{"compound": "Ti₃Pd₂PtIn₃", "space_group": "P6̄2m, #189", "system": "+2.4% uniaxial strain along [0001]", "method": "PET-OMat-S (machine-learned potential)", "energy relative to the unstrained cell [meV/atom]": 0.646, "uniaxial stress, positive in tension [GPa]": 0.557}
{"compound": "Mg₄SiGeO₈", "space_group": "F4̄3m, #216", "system": "-0.75% biaxial strain in the (001) plane", "method": "HSE06", "density [g/cm³]": 4.032, "mean distance to the nearest neighbour [Å]": 1.804, "shortest distance from Si to its first shell of neighbours [Å]": 1.668, "longest distance from Si to its first shell of neighbours [Å]": 1.668, "strain normal to the (001) plane [%]": 0.563}
{"compound": "MnZn₂WO₆", "space_group": "P1, #1", "system": "spins parallel", "method": "PBEsol", "volume [Å³/atom]": 10.8}
{"compound": "MnGa₂SbO₈", "space_group": "Cmmm, #65", "method": "TM", "density of states within about 0.4 eV of the Fermi level [states/eV per atom]": 0.267, "spin polarisation near the Fermi level [%]": 68.32, "largest spin moment on one atom [μB]": 2.369}
{"compound": "Hg₂GeTe₄", "space_group": "I4̄, #82", "system": "-3% biaxial strain in the (100) plane", "method": "HSE06", "calculated smallest direct gap [eV]": 0.709, "energy relative to the unstrained cell [meV/atom]": 7.584, "mean in-plane stress, positive in tension [GPa]": -1.260, "expt.": "unstrained Hg2GeTe4 (I-4): band gap = 0.4 eV (polycrystal, Goldsmid-Sharp estimate from the measured Seebeck maximum)"}
{"compound": "Cs₂HfCl₄Br₂", "space_group": "C2/m, #12", "method": "PBEsol", "calculated smallest direct gap [eV]": 3.716}
{"compound": "GeSeTe", "space_group": "Immm, #71", "system": "at 4.5 GPa", "method": "r²SCAN+D3(BJ)", "longest distance from Te to its first shell of neighbours [Å]": 2.569, "change in volume [%]": -10.91}
{"compound": "HfMnIr₂", "space_group": "Fm3̄m, #225", "method": "PBEsol", "calculated band gap [eV]": 0.00}
{"compound": "Cd₄SnSe₅", "space_group": "I4/mmm, #139", "system": "-0.75% uniaxial strain along [110]", "method": "r²SCAN", "mean transverse strain [%]": 0.210}
{"compound": "Ti₃Zr₃VBi₂", "space_group": "P6̄2m, #189", "method": "r²SCAN", "volume [Å³/atom]": 20.9}
{"compound": "Sb4SSe3Te2", "space_group": "R3m", "system": "-1% biaxial strain in the (0001) plane", "method": "HSE06+D3", "calculated band gap [eV]": 0.72}
{"compound": "NbNi₃", "space_group": "P6₃/mmc, #194", "method": "SevenNet-l3i5 (machine-learned potential)", "volume [Å³/atom]": 12.4, "expt.": "NbNi3 (Pmmn): volume = 12.44 Å³/atom (diffraction)"}